Simulation summary

Crystal  Space group  System  Method  Remark  Result  lab value
HfZr3Mo2Si4  Imma  -  GGA-PBEsol  -  E_f -0.86 eV atom⁻¹  -
CaBi2SnO6  R3  -  SevenNet-l3i5 (machine-learned potential)  -  E_f -1.72 eV atom⁻¹  -
SnSiTe3  P-31m  +1.5% biaxial strain in the (0001) plane  DFT-LDA  -  electronic density of states near the Fermi level (within about 0.2 eV) 0.454 states/eV per atom  -
NiFeCo6  Cmmm  -  PET-OMat-S (machine-learned potential)  -  arithmetic mean of the Voigt and Reuss shear moduli 86.63 GPa; isotropic Young's modulus in the Voigt–Reuss–Hill (VRH) scheme 223.0 GPa; Poisson's ratio (Voigt–Reuss–Hill average) 0.287; polycrystalline longitudinal sound velocity 5.720 km s⁻¹; vt (polycrystal) 3.125 km s⁻¹; Debye temperature derived from elastic moduli 467.2 K  -
LaFeSi  P4/nmm, no. 129  -  DFT-LDA  doubtful: it includes the strain energy of another functional's geometry  E_f -0.56 eV atom⁻¹  -
Ag2Co3  I4/mmm  -  PET-OMat-S (machine-learned potential)  without LO-TO splitting  maximum zone-center phonon frequency (no LO-TO splitting) 216 cm^-1  -
VMn2GaO6  R3, no. 146  +1.6% biaxial strain in the (0001) plane  HSE06 hybrid DFT  -  highest spin moment of any atom 4.270 μ_B  -
Rb2TeO2F4  I4/m, no. 87  -2.25% uniaxial strain along [100]  SCAN  -  volume per atom 18.6 Å^3/atom  -
Ba2UP2O10  C2/m, no. 12  +1.5% biaxial strain in the (100) plane  DD-PBE0  -  calculated smallest direct gap 6.296 eV  -
Ga4SnSb2Te  Fmm2, no. 42  +0.8% biaxial strain in the (001) plane  r2SCAN+D3(BJ)  -  volume per atom 29.2 Å^3/atom  -
Mg4Bi2O  I4/mmm, no. 139  -  GGA-PBEsol  -  E_f -0.90 eV atom⁻¹  -
K2Ag3Br5  C2/m  -  GGA-PBEsol  -  electron band mass 0.28 mₑ  -
RbTlCu2F6  I422, no. 97  at 4 GPa  DFT-LDA  -  electronic density of states near the Fermi level (within about 0.2 eV) 0.312 states/eV per atom  -
Ti3MoCN  Amm2  -  GGA-PBEsol  -  unit-cell edge length a 3.036 Å; lattice constant b 6.972 Å; c-axis lattice parameter 6.964 Å; mass density 5.984 g/cm3; mean distance to the closest neighbouring atom 2.057 Å  -
C15 ScIr2  -  on the lattice of UIr2  PBEsol+D3(BJ)  -  Poisson's ratio (Voigt–Reuss–Hill average) 0.286; polycrystalline longitudinal sound velocity 4.952 km s⁻¹; vt (polycrystal) 2.712 km s⁻¹; Debye temperature derived from elastic moduli 352.8 K  -
Ti3TaZn2C2  P3m1  -  PBEsol+DMFT  -  largest persistent d-electron local moment in the paramagnet 0.116 μ_B; highest instantaneous on-site magnetic moment of the d electrons 1.572 μ_B; mass enhancement factor 1.094  -
Ca4SbSe2Cl  I4/mmm, no. 139  -  MACE-MPA-0 (machine-learned potential)  -  arithmetic mean of the Voigt and Reuss shear moduli 26.45 GPa; isotropic Young's modulus in the Voigt–Reuss–Hill (VRH) scheme 64.61 GPa; C11 94.30 GPa; C12 15.72 GPa; C13 15.08 GPa; C33 70.59 GPa  -
C10H6O6  C2/c  at 1.5 GPa  r2SCAN+D3(BJ)  -  unit-cell edge length a 12.52 Å; lattice constant b 6.482 Å; c-axis lattice parameter 9.894 Å; mass density 1.856 g/cm3; mean distance to the closest neighbouring atom 1.172 Å; minimum first-shell distance around O 1.013 Å  C10H6O6 (C2/c): a = 13.226, b = 6.747, c = 10.358 Å (296 K, X-ray diffraction, on the paper's own axes)
Sc3TiPd4  I4/mmm, no. 139  -  PET-MAD-S 1.6 (machine-learned potential)  -  bulk elastic modulus 110 GPa  -
TaMo3Ni2Co2  Fmm2  -  r2SCAN+rVV10  doubtful: it includes the strain energy of another functional's geometry  E_f 0.04 eV atom⁻¹  -
Mg4ZnGa  P4/mmm  +3% uniaxial strain along [100]  LDA (VWN)  -  electronic density of states near the Fermi level (within about 0.2 eV) 0.381 states/eV per atom  -
CaIn2CdCl6  R3, no. 146  -  AM05  -  electron band mass 1.00 mₑ  -
Cs2TeCl4Br2  I4/mmm, no. 139  -  SCAN  -  volume per atom 33.6 Å^3/atom  -
Sc3HfCd4  P4/mmm, no. 123  -  GGA-PBEsol  -  C33 98.45 GPa; C44 67.00 GPa; Poisson's ratio (Voigt–Reuss–Hill average) 0.323  -
In4GaP4Bi  R3m, no. 160  -1% biaxial strain in the (0001) plane  GGA-PBEsol  -  electronic density of states near the Fermi level (within about 0.2 eV) 0.165 states/eV per atom; E_strained − E_unstrained 1.589 meV/atom; mean in-plane normal stress in the tension-positive convention -1.023 GPa  -
Pd3Ag2  P4/mmm  +2% biaxial strain in the (001) plane  EAM (force field)  -  E_strained − E_unstrained 4.030 meV/atom; mean in-plane normal stress in the tension-positive convention 1.933 GPa  -
Mn2PdNiSb2  R3m, no. 160  +2% biaxial strain in the (0001) plane  r2SCAN meta-GGA  -  electronic density of states near the Fermi level (within about 0.2 eV) 0.307 states/eV per atom; spin polarization around the Fermi energy 42.24 %; highest spin moment of any atom 4.066 μ_B  -
GaCuSO  R3m, no. 160  -  SOGGA11-X  -  volume per atom 15.2 Å^3/atom  -
LuHfNO2  Imma, no. 74  -  r2SCAN meta-GGA  -  onset energy of strong light absorption (abs. coeff. 10/μm) 3.402 eV; reflectivity R(λ = 589 nm) 19.46 %; refractive index at a wavelength of 589 nm 2.577; imaginary refractive index (589 nm) 0.058; refractive index at a wavelength of 193 nm 2.182; imaginary refractive index (193 nm) 1.165  -
CoIn2SiO6  R3  on the lattice of CoIn2GeO6  HSE06 hybrid DFT  -  highest spin moment of any atom 2.730 μ_B  -
Sr2AuAsO6  C2/m  +1.5% biaxial strain in the (010) plane  HSE06 hybrid DFT  -  first-shell As bond distance (max.) 1.904 Å; (010) out-of-plane strain -1.115 %  -
stannite Cu2HgSnTe4  -  -1.5% biaxial strain in the (100) plane  PET-MAD-S 1.6+D3(BJ) (machine-learned potential)  -  volume per atom 29.5 Å^3/atom  -